Computed values

Calculations on the (010) facet of Ca2Ge2Se3Te3 in #8 (4.8 Å film) with PW91 (remark: doubtful: it includes the strain energy of another functional's geometry) yield a surface energy of 0.2 J/m2.
With PBE+D3(BJ), we obtain for a free-standing 2D crystal of monoclinic indium monoselenide (4 layers) a mean distance to the nearest neighbour of 2.684 Å, a height between the outermost atoms of 16.65 Å and a mean spacing of the layers of 4.465 Å.
Calculations on B2 nickel monoaluminide in #221 with r²SCAN yield a density of states within about 0.2 eV of the Fermi level of 0.412 states/eV per atom and a mean Fermi velocity of 7.100 10⁵ m/s.
Calculations on the (001) facet of B1 yttrium nitride (17.2 Å film) with PW91 (remark: doubtful: it includes the strain energy of another functional's geometry) yield a surface energy of 1.0 J/m2.
Calculations on a sheet of GeSSe in P3m1 (4 layers) with PBE+D3(BJ) (remark: doubtful) yield a work function of 5.5 eV.
With PBEsol, we obtain for a neutral Al vacancy (site 4 of 5) in InAl5As6 in Cm (36-atom cell) (remark: doubtful) a net spin moment of the cell of 0.258 μB and a largest spin moment on one atom of 0.042 μB.
Calculations on La8O4SeS7 in #6 with SevenNet-l3i5 (machine-learned potential) yield a bulk modulus of 56 GPa.
Calculations on a free-standing 2D crystal of CdI2-type iron(II) bromide (1 layer) with rev-vdW-DF2 yield a density of states within about 0.2 eV of the Fermi level of 0.954 states/eV per atom, a spin polarisation near the Fermi level of -100 % and a largest spin moment on one atom of 3.452 μB.
Calculations on the neutral C vacancy in Ga2CS in #8 (under +3.6% of biaxial strain in the (10-10) plane (on the ordered crystal's own axes), 32-atom cell) with PBEsol yield a mean outward shift of the defect site's first shell of neighbours of 0.037 Å and a largest shift of a host atom of 0.258 Å.
With PBEsol, we obtain for the (100) facet of aluminum vanadate in #119 (5.5 Å film) an electron affinity of 6.6 eV.
Calculations on Au on the Pt site in fluorite-type Ga2Pt (1 in 8) with r²SCAN (remark: doubtful) yield a substitution energy of 1.1 eV.
Calculations on the (11-20) facet of w-indium nitride (5.3 Å film) with PBE yield a theoretical band gap of 0.4 eV. Measurements on bulk InN (P63mc) find a band gap of 0.7 eV (photoluminescence).
With PBEsol, we obtain for the neutral Se vacancy in Zn2SeS in #115 (under +2% of biaxial strain in the (001) plane, 32-atom cell) a mean outward shift of the defect site's first shell of neighbours of -0.181 Å and a largest shift of a host atom of 0.700 Å.
Calculations on Hf2ZrNi3Al3 in Amm2 with PBEsol yield a density of 8.488 g/cm³, a mean distance to the nearest neighbour of 2.542 Å, a lattice constant a of 3.428 Å, a lattice constant b of 11.84 Å, a lattice constant c of 6.799 Å and a mean distance from Zr to its 11 nearest neighbours of 2.844 Å.
With r²SCAN+rVV10, we obtain for the (10-10) facet of β-diplatinum silicide (11.2 Å film) (remark: doubtful: it includes the strain energy of another functional's geometry) a surface energy of 1.9 J/m2.
With HSE06@PBE, we obtain for the (110) facet of hafnium silicate in #216 (11.6 Å film) a theoretical band gap of 2.6 eV. In experiments on bulk HfSiO4 (amorphous), the band gap is 6.0 eV.